Simulation summary

Zr2TaGe2 (space group P4/mbm); optB88-vdW; ΔH$_{f}$: -0.63 eV/atom
Ca3Tl4Al2 (space group C2/m); PBEsol; ΔH$_{f}$: -0.30 eV/atom
Ti$_{2}$TaMoPt$_{4}$Al$_{8}$ (space group Fmm2); r²SCAN; ΔH$_{f}$: -0.50 eV/atom
Pt$_{7}$Ag$_{4}$ (space group C2/m); r2SCAN+SOC (remark: doubtful: it includes the strain energy of another functional's geometry); ΔH$_{f}$: -0.02 eV/atom
CaZrO3 (space group Cmcm); LDA (remark: doubtful: it includes the strain energy of another functional's geometry); ΔH$_{f}$: -3.68 eV/atom; vs observed: CaZrO3 (Pnma): formation enthalpy -1776 kJ/mol (powder, 298.15 K, hydrofluoric acid solution calorimetry)
MgBeCd2Te4 (space group Cm); HSE06; ΔH$_{f}$: -0.64 eV/atom
Ba$_{9}$Ga$_{4}$ (space group I4/m); HSE06 (remark: doubtful: it includes the strain energy of another functional's geometry); ΔH$_{f}$: -0.22 eV/atom
D019 MoIr$_{3}$; r2SCAN+SOC (remark: doubtful: it includes the strain energy of another functional's geometry); ΔH$_{f}$: -0.35 eV/atom